First-principles data

## wurtzite indium(III) antimonide, P = 3 GPa
PBE results
lattice parameter a: 4.560 angstrom
c: 7.515 angstrom
crystal density: 5.806 g/cm^3
mean distance to the closest neighbouring atom: 2.799 angstrom
Sb-site bond length averaged over the 4 nearest neighbours: 2.801 angstrom
experimental value: InSb (P63mc): a = 4.571, c = 7.522 Å (nanostructure, X-ray diffraction); InSb (cubic, F-43m) at ambient pressure: density 5.789 g/cm³ (single crystal, 298 K)

## orthorhombic YNiC2 in Amm2, orthorhombic
r2SCAN results
lattice parameter a: 3.609 angstrom
cell length b: 4.490 angstrom
c: 5.985 angstrom
crystal density: 5.878 g/cm^3
mean distance to the closest neighbouring atom: 1.825 angstrom
shortest bond length from Ni to its first coordination sphere: 1.930 angstrom
experimental value: a = 3.573, b = 4.508, c = 6.035 Å (orthorhombic CeNiC2-type, Amm2 setting, powder XRD, on the paper's own axes)

## LiNd2AgAs4 in P-4m2
PBE results
lattice parameter a: 4.015 angstrom
c: 10.53 angstrom
crystal density: 6.878 g/cm^3
mean distance to the closest neighbouring atom: 2.811 angstrom

## AuCuHg2Si2 in F222, at 10 GPa
PBEsol results
lattice parameter a: 5.172 angstrom
cell length b: 8.112 angstrom
c: 9.328 angstrom
crystal density: 12.19 g/cm^3
mean distance to the closest neighbouring atom: 2.609 angstrom
shortest bond length from Au to its first coordination sphere: 2.586 angstrom

## trigonal ordered W0.25Mo0.75SSe in P3m1, trigonal, +2.4% equibiaxial strain in (0001)
PBE+D3(BJ) results
lattice parameter a: 3.289 angstrom
c: 24.64 angstrom
crystal density: 6.586 g/cm^3
mean distance to the closest neighbouring atom: 2.473 angstrom
shortest bond length from Mo to its first coordination sphere: 2.423 angstrom
distance from molybdenum to the furthest atom in its first coordination sphere: 2.538 angstrom

## orthorhombic ordered W0.5Mo0.5 in Cmmm, orthorhombic, -3% equibiaxial strain in (001)
PBEsol results
lattice parameter a: 3.044 angstrom
cell length b: 4.312 angstrom
c: 4.561 angstrom
crystal density: 15.52 g/cm^3
mean distance to the closest neighbouring atom: 2.639 angstrom
shortest bond length from Mo to its first coordination sphere: 2.639 angstrom

## tetragonal CoAgCuAl in I-4m2, tetragonal, +2% equibiaxial strain in (001)
PBEsol results
lattice parameter a: 3.732 angstrom
c: 7.543 angstrom
crystal density: 8.133 g/cm^3
mean distance to the closest neighbouring atom: 2.639 angstrom
shortest bond length from Ag to its first coordination sphere: 2.639 angstrom
distance from silver to the furthest atom in its first coordination sphere: 2.653 angstrom

## orthorhombic In3Mn2FeO9 in Cmc21, orthorhombic
PBE+U results
lattice parameter a: 10.27 angstrom
cell length b: 5.926 angstrom
c: 12.02 angstrom

## cubic cesium tin tribromide, -1.2% equibiaxial strain in (111)
PBEsol results
lattice parameter a: 5.738 angstrom
crystal density: 4.321 g/cm^3
mean distance to the closest neighbouring atom: 3.099 angstrom
shortest bond length from Br to its first coordination sphere: 2.869 angstrom
distance from bromine to the furthest atom in its first coordination sphere: 2.869 angstrom
strain perpendicular to the (111) plane: 1.597 %
experimental value: unstrained CsSnBr3 (cubic perovskite, Pm-3m): a = 5.803 Å (300 K, powder XRD)

## orthorhombic ordered Zr0.5Hf0.25Ti0.25O2 in Immm, orthorhombic
PBEsol results
lattice parameter a: 6.319 angstrom
cell length b: 6.751 angstrom
c: 6.771 angstrom
crystal density: 6.171 g/cm^3
mean distance to the closest neighbouring atom: 2.012 angstrom
shortest bond length from Zr to its first coordination sphere: 2.070 angstrom

## monoclinic ordered Cd0.5Hg0.5S0.875Se0.125 in Pm, monoclinic
PBEsol results
lattice parameter a: 6.795 angstrom
cell length b: 4.170 angstrom
c: 14.43 angstrom
crystal density: 6.317 g/cm^3
mean distance to the closest neighbouring atom: 2.540 angstrom
β (conventional cell): 90.02 degrees

## CoFeNi2 in P4mm, -2% uniaxial strain along [001]
PBE results
lattice parameter a: 2.506 angstrom
c: 7.026 angstrom
crystal density: 8.736 g/cm^3
mean distance to the closest neighbouring atom: 2.472 angstrom
shortest bond length from Ni to its first coordination sphere: 2.450 angstrom
distance from nickel to the furthest atom in its first coordination sphere: 2.506 angstrom